PtPd2In3 [P4/mmm] was studied in PET-MAD-S 1.6 (machine-learned potential) (remark: without LO-TO splitting), where its highest zone-center phonon frequency equals 160 cm⁻¹.

Within PET-OMat-S (machine-learned potential), Ga2GeS [R-3m] (remark: without LO-TO splitting) is found to have a highest zone-center phonon frequency of 163 cm⁻¹.

Within DFT-PBEsol, K2SeI4 [I4/mmm] (remark: without LO-TO splitting) is found to have a highest zone-center phonon frequency of 156 cm⁻¹.

Within PET-MAD-S 1.6 (machine-learned potential), Ti3WRu4 [Pmmm] (remark: without LO-TO splitting) is found to have a highest zone-center phonon frequency of 266 cm⁻¹.

Tl3TeBr [C2/m] ((100)-plane biaxial strain: +3%, cell clamped out of plane) was studied in DFT (r2SCAN) (remark: without LO-TO splitting), where its highest zone-center phonon frequency equals 95 cm⁻¹.

SrGeO2 [Pmmn] was studied in DFT-PBEsol (remark: without LO-TO splitting), where its highest zone-center phonon frequency equals 739 cm⁻¹.

TaNb2N3 [P4/mmm] was studied in hybrid DFT (HSE06) (remark: without LO-TO splitting), where its highest zone-center phonon frequency equals 565 cm⁻¹.

Nb6RhAu [Pm-3] was studied in hybrid DFT (HSE06) (remark: without LO-TO splitting), where its highest zone-center phonon frequency equals 289 cm⁻¹.

ZrCu2Cd [Fm-3m] was studied in DFT (r2SCAN) (remark: without LO-TO splitting), where its highest zone-center phonon frequency equals 202 cm⁻¹.

CaF2 [Fm-3m] was studied in DFT (r2SCAN) (remark: without LO-TO splitting), where its highest zone-center phonon frequency equals 328 cm⁻¹. Experimentally, it has a highest zone-centre phonon of 323 cm⁻¹ (fluorite, single crystal, 300 K, Raman spectroscopy).

NaLiGa2Te4 [I-4] was studied in DFT (r2SCAN) (remark: without LO-TO splitting), where its highest zone-center phonon frequency equals 250 cm⁻¹.

HfTiMnNi [P4mm] was studied in hybrid DFT (HSE06) (remark: without LO-TO splitting), where its highest zone-center phonon frequency equals 326 cm⁻¹.

SiC [P3m1] (-1.5% biaxial strain in the (11-20) plane) was studied in PET-OMAD-S (machine-learned potential) (remark: without LO-TO splitting), where its highest zone-center phonon frequency equals 941 cm⁻¹. In experiments on unstrained SiC (3-layer polytype, F-43m), the highest zone-centre phonon is 795 cm⁻¹ (Raman).

Within HISS, ilmenite-type LiNbO3 [R-3] (remark: without LO-TO splitting) is found to have a highest zone-center phonon frequency of 833 cm⁻¹. Experiment gives LiNbO3 (R-3) a highest zone-centre phonon of 738 cm⁻¹ (powder, Raman scattering).

Within PET-OMat-S+D3(BJ) (machine-learned potential), ZrSn2S5Se [P3m1] (remark: without LO-TO splitting) is found to have a highest zone-center phonon frequency of 350 cm⁻¹.

Within PET-MAD-S 1.6 (machine-learned potential), In5PAs2Sb2 [C2/m] (+2.25% shear strain between [001] and [010]) (remark: without LO-TO splitting) is found to have a highest zone-center phonon frequency of 220 cm⁻¹.

wurtzite boron phosphide (+1.6% [11-20] uniaxial strain) was studied in GFN1-xTB (tight binding) (remark: without LO-TO splitting), where its highest zone-center phonon frequency equals 783 cm⁻¹. As measured, unstrained BP (zinc blende, F-43m) has a highest zone-centre phonon of 794 cm⁻¹ (300 K, Raman scattering).

Within MACE-MPA-0 (machine-learned potential), MnCo5Ni2 [I4/mmm] (keeping the MnCo5Pt2 lattice) (remark: without LO-TO splitting) is found to have a highest zone-center phonon frequency of 203 cm⁻¹.

Zn3Au4Sn [Im-3m] was studied in DFT-PBEsol (remark: without LO-TO splitting), where its highest zone-center phonon frequency equals 175 cm⁻¹.

Au4AgIn [C2/m] (-0.8% [001] uniaxial strain) was studied in hybrid DFT (HSE06) (remark: without LO-TO splitting), where its highest zone-center phonon frequency equals 152 cm⁻¹.

Ga4AlN2As3 [R3m] (keeping the Ga4AlN2P3 lattice) was studied in DFT-PBEsol (remark: without LO-TO splitting), where its highest zone-center phonon frequency equals 732 cm⁻¹.

Within DFT (r2SCAN), Li2ClI [I-42d] ((001)-plane biaxial strain: +3%, cell clamped out of plane) (remark: without LO-TO splitting) is found to have a highest zone-center phonon frequency of 351 cm⁻¹.

Within DFT-PBEsol, TiPt2 [I4/mmm] (remark: without LO-TO splitting) is found to have a highest zone-center phonon frequency of 192 cm⁻¹.

SiGe [P3m1] (at 6 GPa) was studied in DFT-PBEsol (remark: without LO-TO splitting), where its highest zone-center phonon frequency equals 433 cm⁻¹. Measurements on Si0.5Ge0.5 (diamond-type random alloy, Fd-3m) find a highest zone-centre phonon of 490 cm⁻¹ (film, 300 K, Raman scattering).

Within DFT (r2SCAN), Y6MoO12 [R-3] (+4.5% shear strain between [11-20] and [1-100]) (remark: without LO-TO splitting) is found to have a highest zone-center phonon frequency of 765 cm⁻¹.

Within PET-OMat-S (machine-learned potential), RuB2 [Pmmn] (+0.75% shear strain between [001] and [100]) (remark: without LO-TO splitting) is found to have a highest zone-center phonon frequency of 801 cm⁻¹.

Within SevenNet-l3i5 (machine-learned potential), VTiCN [R-3m] (remark: without LO-TO splitting) is found to have a highest zone-center phonon frequency of 673 cm⁻¹.

Within PET-OMat-S (machine-learned potential), AgCuNi2O4 [P-6m2] (remark: without LO-TO splitting) is found to have a highest zone-center phonon frequency of 680 cm⁻¹.

Within DFT-PBEsol, RbNa2AgO2 [Pnnm] (remark: without LO-TO splitting) is found to have a highest zone-center phonon frequency of 564 cm⁻¹.

Within AM05, VCu3 [Fm-3m] (remark: without LO-TO splitting) is found to have a highest zone-center phonon frequency of 266 cm⁻¹.

Pb4AsSbBr2 [P2/m] was studied in DFT (r2SCAN) (remark: without LO-TO splitting), where its highest zone-center phonon frequency equals 145 cm⁻¹.

M-type LuTaO4 [C2/c] (-2.4% biaxial strain in the (001) plane) was studied in DFT (r2SCAN) (remark: without LO-TO splitting), where its highest zone-center phonon frequency equals 846 cm⁻¹.